Computed values

Compound; Symmetry; System; Functional; Mean atomic volume [Å³/atom]; lab value
tetragonal Co1 Ge2 Ni4 Pd1 Pt2 Si2; I4mm, no. 107; -; r2SCAN; 12.7; -
tetragonal In1 La1 N4 Sc2; I4/mmm, no. 139; -; PBEsol; 13.5; -
orthorhombic ordered CaZn0.25Cd0.75Si; Imm2, no. 44; -; r2SCAN; 22.9; -
orthorhombic Pt4 Sc1 Sr2 Y1 Zn2; C222, no. 21; -; r²SCAN+SOC; 22.0; -
orthorhombic In2 N6 Sc3 Y1; Amm2, no. 38; -; PBEsol; 12.2; -
C49 titanium disilicide; Cmcm, no. 63; -; PBEsol; 13.9; TiSi2 (Fddd): volume = 14.14 Å³/atom (diffraction)
tetragonal Al2 As7 Ga2 In3; I-4m2, no. 119; -; PET-MAD-S 1.6+D3(BJ) (machine-learned potential); 24.8; -
monoclinic Ba1 Bi2 S5 Sr1; Cm, no. 8; -; r2SCAN; 29.5; -
Ag3SO4F; P-43m; -; TPSS; 14.1; -
Ti3Ru; Immm; -1% biaxial strain in the (001) plane; PBEsol; 15.0; -
rhombohedral Cu1 Ru3 Y2; R-3m, no. 166; -; PBEsol; 16.9; -
tetragonal Al4 Ir6 Ta1 V1; I4/mmm, no. 139; -; HSE06; 13.8; -
triclinic Bi1 Br4 Cl2 In1 Rb2; P1, no. 1; -; HSE06; 39.6; -
YBiO2I2; P4mm; +3% biaxial strain in the (001) plane; rVV10; 25.5; -
hexagonal Al2 Hf6 Pt1; P-62m, no. 189; -; rMS-RPBEl; 20.0; -
chalcopyrite-type CuPN2; -; -; r2SCAN; 9.6; -
orthorhombic Sn1 Ta1; Cmmm, no. 65; -; r2SCAN; 23.0; -
rhombohedral ordered Sn0.5Ge0.5Se0.5Te0.5; R3m, no. 160; under biaxial strain of +3% in the (0001) plane; BEEF-vdW; 30.8; -
trigonal Al2 Co2 Si1; P-3m1, no. 164; [0001] axis strained uniaxially by +1%; MACE-MPA-0 (machine-learned potential); 13.0; -
orthorhombic F6 N1 O2 Pd1; Cmmm, no. 65; external pressure of 1.5 GPa; HSE06+D3(BJ); 12.4; -
tetragonal ordered CdS0.75Se0.25; I4/mmm, no. 139; -; optB88-vdW; 21.7; -
YSeF; P63/mmc; -; PET-MAD-S 1.6 (machine-learned potential); 18.4; YSeF (Pnma): volume = 21.28 Å³/atom (diffraction)
Li2O; Fm-3m; -0.5% uniaxial strain along [001]; PBEsol; 8.0; unstrained Li2O (Fm-3m): volume = 8.23 Å³/atom (diffraction)
rhombohedral ordered CaHg0.5Zn0.5Se2; R3m, no. 160; -; PBEsol; 29.6; -